Q: What does vdW-DF3-opt2 give for monoclinic In2Ga2P2SbAs (P2, monoclinic)?
A: The average volume per atom is 26.0 Å³ per atom.

Task: estimate the r²SCAN+D3(BJ) result for rhombohedral AlSe (R-3m, rhombohedral).
Answer: average volume per atom 25.0 Å³ per atom

Task: estimate the r²SCAN+D3(BJ) result for AgHSe (Aem2) (+1% biaxial strain in the (100) plane).
Answer: average volume per atom 20.2 Å³ per atom

Task: estimate the SOGGA result for tetragonal CaSn2As (P4/mmm, tetragonal).
Answer: average volume per atom 23.6 Å³ per atom

Task: estimate the r²SCAN result for monoclinic CdHgZn2S4 (Cm, monoclinic) (uniaxial strain ε = -0.75% along [010]).
Answer: average volume per atom 22.4 Å³ per atom

Q: What does GGA-PBEsol give for SrLa2O4 (Cmcm)?
A: The average volume per atom is 17.0 Å³ per atom.

Q: What does rVV10 give for Sn2TiS2Se4 (P-3m1) (+1.5% biaxial strain in the (0001) plane)?
A: The average volume per atom is 25.1 Å³ per atom.

Task: estimate the DFT-LDA result for MgZn3Se2Te2 (P3m1) (-2.4% biaxial strain in the (0001) plane).
Answer: average volume per atom 24.5 Å³ per atom

Q: What does PET-MAD-S 1.6 (machine-learned potential) give for tetragonal NaAlTe2 (P-4m2, tetragonal)?
A: The average volume per atom is 34.1 Å³ per atom.

Q: What does GGA-PBEsol give for trigonal Zr2S (P-3m1, trigonal)?
A: The average volume per atom is 19.7 Å³ per atom.

Q: What does rigid-ion Morse (force field) give for cubic SrAl2O4 (Fd-3m, cubic)?
A: The average volume per atom is 11.7 Å³ per atom.
Experiment gives SrAl2O4 (P21) a volume of 13.71 Å³/atom (diffraction).

Q: What does HSE give for trigonal Ag3PO4 (P-3m1, trigonal) (uniaxial strain ε = -0.5% along [11-20])?
A: The average volume per atom is 14.5 Å³ per atom.
In experiments on unstrained Ag3PO4 (P-43n), the volume is 13.68 Å³/atom (diffraction).